Calculated properties

Task: estimate the r2SCAN+D3(BJ) result for 2H-WS2 (P63/mmc) (+3% uniaxial strain along [11-20]).
Answer: cell length a 3.176 Å, unit-cell edge length c 12.34 Å, mass density 7.502 g/cc, average distance from each atom to its closest neighbor 2.396 Å, min. S–1NN distance 2.396 Å and longest S bond length in the first coordination shell 2.422 Å
Experiment gives unstrained WS2 (C7, P63/mmc) a = 3.15, c = 12.3 Å. Experiment gives unstrained WS2 (hexagonal, P63/mmc) a density of 7.6 g/cm³ (298 K).

Q: What does r²SCAN give for Ga₃Pd₂Sr (P6/mmm)?
A: The cell length a is 5.529 Å, the unit-cell edge length c is 4.219 Å, the mass density is 7.577 g/cc and the average distance from each atom to its closest neighbor is 2.736 Å.

Task: estimate the r²SCAN result for In6AlP7 (I-4m2).
Answer: cell length a 4.131 Å, unit-cell edge length c 40.90 Å, mass density 4.437 g/cc and average distance from each atom to its closest neighbor 2.520 Å

Q: What does r²SCAN give for Sn₂LiI₅ (C2) (+2% uniaxial strain along [100])?
A: The cell length a is 14.43 Å, the unit cell dimension b is 6.337 Å, the unit-cell edge length c is 10.10 Å, the mass density is 4.491 g/cc, the average distance from each atom to its closest neighbor is 2.991 Å and the min. I–1NN distance is 2.896 Å.

Q: What does r2SCAN+D3(BJ) give for Ga₃InTe₃Se (P3m1) (+1.5% biaxial strain in the (0001) plane)?
A: The cell length a is 4.120 Å, the unit-cell edge length c is 16.83 Å, the mass density is 5.274 g/cc, the average distance from each atom to its closest neighbor is 2.599 Å, the min. Se–1NN distance is 2.667 Å and the longest Se bond length in the first coordination shell is 2.667 Å.

Q: What does r²SCAN give for MnP-type WP (Pnma) (+1% uniaxial strain along [100])?
A: The cell length a is 5.795 Å, the unit cell dimension b is 3.261 Å, the unit-cell edge length c is 6.184 Å, the mass density is 12.21 g/cc, the average distance from each atom to its closest neighbor is 2.467 Å and the min. P–1NN distance is 2.467 Å.
Measurements on WP (MnP-type orthorhombic, Pnma) find a = 5.722, b = 3.243, c = 6.211 Å (300 K, Pnma setting, powder X-ray diffraction, on the paper's own axes). Measurements on unstrained WP (Pnma) find a density of 12.4 g/cm³.

Q: What does GGA-PBEsol give for Hg₂SSe (I4̄2d)?
A: The cell length a is 6.006 Å, the unit-cell edge length c is 11.99 Å, the mass density is 7.866 g/cc, the average distance from each atom to its closest neighbor is 2.574 Å and the minimum nearest-neighbour distance for Hg is 2.548 Å.

Q: What does HSE give for SnCdO₃ (R3c)?
A: The cell length a is 5.515 Å, the unit-cell edge length c is 14.06 Å, the mass density is 7.509 g/cc, the average distance from each atom to its closest neighbor is 2.077 Å and the average distance from Sn to its 6 nearest neighbors is 2.069 Å.
Measurements on SnCdO3 (perovskite type, Pnma) find a density of 7.615 g/cm³ (X-ray cell volume).

Task: estimate the r²SCAN result for Al7P5As2 (R3m).
Answer: cell length a 3.914 Å, unit-cell edge length c 67.12 Å, mass density 2.762 g/cc and average distance from each atom to its closest neighbor 2.385 Å

Task: estimate the r²SCAN result for Al₂GaScN₄ (Pmm2).
Answer: cell length a 3.195 Å, unit cell dimension b 6.405 Å, unit-cell edge length c 4.535 Å, mass density 4.020 g/cc, average distance from each atom to its closest neighbor 1.933 Å and min. Al–1NN distance 1.908 Å

Q: What does r²SCAN give for LaCo2Ge2 (I4/mmm)?
A: The cell length a is 4.024 Å, the unit-cell edge length c is 10.50 Å, the mass density is 7.853 g/cc, the average distance from each atom to its closest neighbor is 2.506 Å and the average distance from Ge to its 4 nearest neighbors is 2.335 Å.
Experimentally, it has a = 4.11, c = 10.26 Å (powder X-ray diffraction).

Task: estimate the r²SCAN result for Ti6TaMoGe4 (C2/m).
Answer: cell length a 8.446 Å, unit cell dimension b 7.025 Å, unit-cell edge length c 6.706 Å, mass density 7.512 g/cc, average distance from each atom to its closest neighbor 2.690 Å and interaxial angle β in the conventional cell 108.3 °

Task: estimate the r²SCAN result for InAlP2 (Pmm2).
Answer: cell length a 4.018 Å, unit cell dimension b 4.018 Å, unit-cell edge length c 17.09 Å, mass density 3.679 g/cc and average distance from each atom to its closest neighbor 2.438 Å

Task: estimate the HSE result for Zn₄S₃Te (R3m) (-3% uniaxial strain along [0001]).
Answer: cell length a 3.994 Å, unit-cell edge length c 37.75 Å, mass density 4.635 g/cc, average distance from each atom to its closest neighbor 2.356 Å, min. S–1NN distance 2.303 Å and longest S bond length in the first coordination shell 2.396 Å

Q: What does GGA-PBEsol give for NiCaF₆ (R3̄) (remark: doubtful)?
A: The cell length a is 5.047 Å.

Task: estimate the HSE result for MnPtF6 (R-3).
Answer: cell length a 5.315 Å, unit-cell edge length c 14.00 Å, mass density 5.295 g/cc, average distance from each atom to its closest neighbor 1.955 Å, min. Pt–1NN distance 1.934 Å and longest Pt bond length in the first coordination shell 1.934 Å
Experiment gives MnPtF6 (R-3) a = 5.09, c = 14.23 Å (LiSbF6 type, powder) and a density of 5.64 g/cm³ (LiSbF6 type, powder).